Task: estimate the PET-OMAD-S (machine-learned potential) result for O6SnV2 (No. 15) (remark: without LO-TO splitting).
Answer: top optical phonon 874 cm-1

Task: estimate the PET-OMat-S (machine-learned potential) result for Pd3V (No. 221) (remark: not the ground state; without LO-TO splitting).
Answer: top optical phonon 207 cm-1

Q: What does DFT (r2SCAN) give for Bi2BrLaO4 (No. 123) (under uniaxial strain of +1.6% in the [100] direction) (remark: without LO-TO splitting)?
A: The top optical phonon is 507 cm-1.

Q: What does DFT (r2SCAN) give for Cs2F6MoNa (No. 225) (remark: without LO-TO splitting)?
A: The top optical phonon is 505 cm-1.

Task: estimate the DFT (r2SCAN) result for Br4HgLi2 (No. 121) (1 GPa) (remark: without LO-TO splitting).
Answer: top optical phonon 341 cm-1

Q: What does PET-OMat-S (machine-learned potential) give for Ag2MnPbSe4 (No. 121) (remark: without LO-TO splitting)?
A: The top optical phonon is 243 cm-1.

Task: estimate the PET-MAD-S 1.6 (machine-learned potential) result for GaAl2B2N5 (Cm) (+3.6% shear strain between [001] and [010]) (remark: without LO-TO splitting).
Answer: top optical phonon 1017 cm-1

Task: estimate the DFT (r2SCAN) result for Cd3Se4Zn (No. 160) (remark: without LO-TO splitting).
Answer: top optical phonon 222 cm-1

Task: estimate the hybrid DFT (HSE06) result for AuBa2CuO4 (No. 123) (-1% biaxial strain parallel to (100)) (remark: without LO-TO splitting).
Answer: top optical phonon 632 cm-1

Q: What does PET-MAD-S 1.6 (machine-learned potential) give for As3GaIn5PSb2 (No. 1) (+1.2% biaxial strain parallel to (010)) (remark: without LO-TO splitting)?
A: The top optical phonon is 297 cm-1.

Task: estimate the MACE-MPA-0 (machine-learned potential) result for CaCo2NSi2 (No. 139) (remark: without LO-TO splitting).
Answer: top optical phonon 716 cm-1

Q: What does DFT (r2SCAN) give for Ge5Pb3 (No. 38) (+2.25% biaxial strain parallel to (010)) (remark: without LO-TO splitting)?
A: The top optical phonon is 235 cm-1.

Task: estimate the DFT-PBEsol result for Si4GePt3 (R3) (remark: without LO-TO splitting).
Answer: top optical phonon 339 cm-1

Q: What does DFT-PBEsol give for ZnYScAl (F-43m) (remark: without LO-TO splitting)?
A: The top optical phonon is 266 cm-1.

Task: estimate the r²SCAN+rVV10 result for ReTe2 (No. 187) (remark: without LO-TO splitting).
Answer: top optical phonon 226 cm-1

Q: What does DFT-PBEsol give for Hf2S (P-3m1) (remark: without LO-TO splitting)?
A: The top optical phonon is 364 cm-1.

Task: estimate the MACE-MPA-0 (machine-learned potential) result for HfNb2 (No. 187) (remark: without LO-TO splitting).
Answer: top optical phonon 141 cm-1

Task: estimate the DFT-PBEsol result for Al5Ni4Rh (No. 123) (remark: without LO-TO splitting).
Answer: top optical phonon 389 cm-1

Task: estimate the DFT (LDA) result for Cu2MnSe4Si (No. 121) (remark: without LO-TO splitting).
Answer: top optical phonon 398 cm-1

Q: What does MACE-MPA-0 (machine-learned potential) give for Mo2NZr (No. 65) (remark: without LO-TO splitting)?
A: The top optical phonon is 366 cm-1.

Task: estimate the DFT-PBEsol result for KLa2O2S4Ta (No. 2) (remark: without LO-TO splitting).
Answer: top optical phonon 639 cm-1

Task: estimate the DFT-PBEsol result for AlGaIn2O6 (No. 187) (+0.8% biaxial strain parallel to (0001)) (remark: without LO-TO splitting).
Answer: top optical phonon 722 cm-1

Task: estimate the PET-OMAD-S (machine-learned potential) result for chalcopyrite As2GeZn (under biaxial strain of +3.6% in the (001) plane, other dimensions fixed) (remark: without LO-TO splitting).
Answer: top optical phonon 245 cm-1
As measured, unstrained As2GeZn (I-42d) has a highest zone-centre phonon of 276 cm⁻¹ (room-temperature micro-Raman).

Q: What does DFT (LDA) give for S7Sn4Te (No. 160) (remark: without LO-TO splitting)?
A: The top optical phonon is 307 cm-1.